Computed values

SOGGA gives the K2Mg2Si2O7(10-10) surface [P-31m, No. 162] (8.8 Å thick film) an E_vac − E_CBM of 0.82 eV. r2SCAN+SOC gives Si substituting for Pd in TiPdGe [P31m] (1 in 9) an electronic DOS in a window of about ±0.4 eV centered on the Fermi energy of 0.637 states/eV per atom. PBEsol gives the (001) surface of Ge2Si [P21] (11.7 Å film, hydrogen-capped) an ionisation energy of 4.93 eV. SCAN+rVV10 gives the ordered GaP0.2As0.8(100) surface [I-4m2, No. 119] (7.9 Å thick film) an ionisation energy of 5.22 eV. SG4 gives Zn substituting for Ga in Ti2Ni4CdGa [P4/mmm] (1 in 4) an electronic DOS in a window of about ±0.4 eV centered on the Fermi energy of 0.953 states/eV per atom. PBEsol+DMFT predicts that the FePt2Ni6(001) surface [C2/m, No. 12] (7.2 Å thick film) has a theoretical energy gap of 0.00 eV. PBEsol+D3(BJ) predicts that cadmium diarsenide [Pna21, No. 33] (remark: doubtful: it includes the strain energy of another functional's geometry) has a formation enthalpy of 0.09 eV per atom. Experiment gives CdAs2 (I4122) a formation enthalpy of -23.4 kJ/mol, or -0.08084 eV/atom (emf of a molten-salt cell). rigid-ion Morse (force field) gives SrCa3Al4O10 [P1] a B0 of 148 GPa. SevenNet-0 (machine-learned potential) gives Hf4VGa3 [I4/mcm, No. 140] a formation enthalpy of -0.41 eV per atom. PBEsol gives TbCuSi [P63/mmc, No. 194] an electronic DOS in a window of about ±0.4 eV centered on the Fermi energy of 2.311 states/eV per atom, a spin polarization near the Fermi level of -79.55 % and a maximum local spin moment of 5.934 μB. Experiment gives it an ordered moment of 8.7 μB (Ni2In type, for Tb). r2SCAN+rVV10 gives a Ru_{Ti} center in 1T-titanium disulfide [P-3m1, No. 164] (1 out of 9) (remark: doubtful: the moment doesn't fit the electron count, so bands are partly filled on this k-mesh) a net spin magnetic moment per cell of 1.709 μB and a maximum local spin moment of 0.953 μB. PBEsol predicts that CsNa2F3 [Immm, No. 71] has a B0 of 35 GPa.